Computed values

r²SCAN gives La2Ag2O2TeSe (P4mm) a formation enthalpy of -2.2 eV per atom.
r2SCAN+U gives BaCo3H2O10V2 (R-3m) a formation enthalpy of -2.0 eV per atom.
r²SCAN predicts that Al2Ga2GeO8 (C2/m) has a formation enthalpy of -2.5 eV per atom.
r²SCAN gives CuMgO12P4 (C2/c) a formation enthalpy of -2.3 eV per atom.
r²SCAN predicts that B3H12Li2Rb (P6222) has a formation enthalpy of -0.4 eV per atom.
r²SCAN predicts that MnPRh (P-62m) has a formation enthalpy of -0.7 eV per atom.
r2SCAN+U gives CoLaO6Se (P312) a formation enthalpy of -1.8 eV per atom.
r²SCAN predicts that C3Ho2Mo2 (C2/m) has a formation enthalpy of -0.5 eV per atom.
r²SCAN gives chenite CuH6O14Pb4S2 a formation enthalpy of -1.3 eV per atom.
r²SCAN gives Ag3In(AsO4)2 (C2/m) a formation enthalpy of -1.1 eV per atom.
r2SCAN+U gives Ti2VO6 (Pnnm) a formation enthalpy of -3.0 eV per atom.
r²SCAN predicts that Ba2Cu2F2SSe (P4mm) has a formation enthalpy of -2.3 eV per atom.
r²SCAN predicts that Ca2Nb2O7 (C2/m) has a formation enthalpy of -3.2 eV per atom. Experiment gives Ca2Nb2O7 (P21) a formation enthalpy of -3346 kJ/mol (298.15 K).
r²SCAN predicts that CsO2Sb (C2/c) has a formation enthalpy of -1.6 eV per atom.
r²SCAN gives AgBHg2S4 (Pmn21) a formation enthalpy of -0.3 eV per atom.
r²SCAN gives normal spinel In2MgS4 a formation enthalpy of -1.0 eV per atom.
r2SCAN+U gives F6FeSc (R-3) a formation enthalpy of -3.4 eV per atom.
r2SCAN+rVV10 gives K2NiF4-type CdCl4Cs2 a formation enthalpy of -2.0 eV per atom. In the lab, it shows a formation enthalpy of -1.963 eV/atom (powder, 298.1 K, solution calorimetry).
r²SCAN predicts that Al2Si2Yb (P-3m1) has a formation enthalpy of -0.4 eV per atom.
r2SCAN+rVV10 predicts that HgSSeZn (R3m) has a formation enthalpy of -0.5 eV per atom.
r2SCAN+rVV10 predicts that Cs2LiInCl6 (R-3m) has a formation enthalpy of -2.0 eV per atom.
r2SCAN+rVV10 predicts that S3Sn2 (P21/m) has a formation enthalpy of -0.5 eV per atom. Experimentally, S3Sn2 (orthorhombic, Pnma) has a formation enthalpy of -263.6 kJ/mol, or -0.5464 eV/atom (298 K).
r2SCAN+rVV10 gives Sn(NH2)2F2 (C2/m) a formation enthalpy of -1.1 eV per atom.
r²SCAN predicts that InO6SbZn2 (R3) has a formation enthalpy of -1.7 eV per atom.